DFT results

Crystal	Symmetry	Case	Theory	Calculated Eg (direct) [eV]	measured
trigonal SSe2Zn3	P3m1	-	GW (G0W0 from PBE)	2.389	-
monoclinic AlAs2Ga2P	Pm	-2% isotropic strain within the (001) plane	r²SCAN	1.495	-
rhombohedral SSb2SeTe	R3m	+0.75% isotropic strain within the (0001) plane	GW (G0W0 from PBE)	0.586	-
GeBi3SbS7	P3m1	-	rVV10	0.538	-
orthorhombic Ge2N4Sn	Imma	-0.75% isotropic strain within the (001) plane	HSE06@PBE	1.671	-
Br2Pb	-	two-dimensional (2D) nanosheet	r²SCAN	3.620	-
tetragonal Ge5N8Si	I-4	+1% isotropic strain within the (001) plane	r²SCAN	2.726	-
rhombohedral Br12Cs4GaNb	R-3m	-	HSE06@PBE	1.827	-
monoclinic Ge3SnTe4	Pm	+1% isotropic strain within the (001) plane	rev-vdW-DF2	0.458	-
Hf3Si3N8	C2	-	GGA-PBEsol	1.754	-
SrTiO3	P4mm	on the lattice of BaTiO3	GW (G0W0 from LDA)	4.175	unstrained SrTiO3 (perovskite, Pm-3m): smallest direct gap 3.75 eV (ellipsometry)
In8GeSiO16	P-1	-	HSE06@PBE	2.754	-
w-BN	-	uniaxially strained by +3% along [0001], zero transverse strain	HSE06@PBE	9.293	BN (hexagonal (layered), P63/mmc): smallest direct gap 6.42 eV (film, 300 K, photocurrent excitation spectroscopy)
GeSi3O8	P3	+2% biaxial strain in the (10-10) plane	HSE06@PBE	6.197	-
trigonal CdMgS2	P3m1	uniaxial strain ∥ [1-100]: -0.5%	PBE+D2	1.902	-
orthorhombic CaO9Sr2Ti3	Cmmm	uniaxial strain ∥ [010]: -1%	LDA	2.168	-
orthorhombic Br3NY2	Ibam	P = 1.5 GPa	rSCAN	3.505	-
O4TeZn	-	two-dimensional (2D) nanosheet	GGA-PBEsol	2.414	-
Li2TaSbO6	R3	-0.5% biaxial strain in the (0001) plane	GGA-PBE	3.632	-
tetragonal BaF4Sr	P4/mmm	-	GW (G0W0 from PBE)	9.668	-
Sc3InN4	P4/mmm	-	GW (G0W0 from PBE)	1.220	-
karrooite (MgO5Ti2)	-	+1% isotropic strain within the (001) plane	RPBE	2.782	unstrained MgO5Ti2 (pseudobrookite, Cmcm): band gap 3.4 eV
orthorhombic Br3CsSr	Pnma	+1% isotropic strain within the (001) plane	PBE0@PBE	6.403	-
cubic Cs2F6Si	Fm-3m	uniaxially strained by +2% along [111], zero transverse strain	GGA-PBEsol	7.101	-